First-principles data

formula  symmetry  case  method  remark  result  observed
triclinic C4H10Se  P1  +1.5% biaxial strain in the (010) plane  r2SCAN+D3(BJ)  -  hole effective mass mh* harmonically averaged over directions 4.165 m_e  -
rhombohedral calcium selenide  R-3m  -  B3LYP  -  calculated lowest direct band-gap energy E_dir 3.798 eV  CaSe (phase not stated): smallest direct gap 4.9 eV (2 K, at X)
orthorhombic PtYSiGe  Cmcm  -  AM05  -  density of states within about 0.4 eV of the Fermi energy 0.303 states/eV per atom  -
triclinic C8H26Ga2N4  P-1  -  r2SCAN+D3(BJ)  doubtful: the cell isn't fully relaxed  atomic volume 8 A^3/atom  volume 9.65 Å³/atom (213 K, diffraction)
AuCo4NiSn2  Amm2  -  SevenNet-0 (machine-learned potential)  -  lowest zone-centre optic mode frequency (negative when imaginary) 56.37 cm^-1  -
TiTe3  P4/mmm  on the lattice of SnTe3  PBEsol  doubtful  net spin moment 0.5 μB per atom  -
monoclinic SnGeSTe  Pm  -  r2SCAN0  -  calculated lowest direct band-gap energy E_dir 1.733 eV  -
monoclinic Mn2Mg2S3Se  Cm  +3% uniaxial strain along [001], other dimensions held  PBEsol  -  electron effective mass 1.47 m_e  -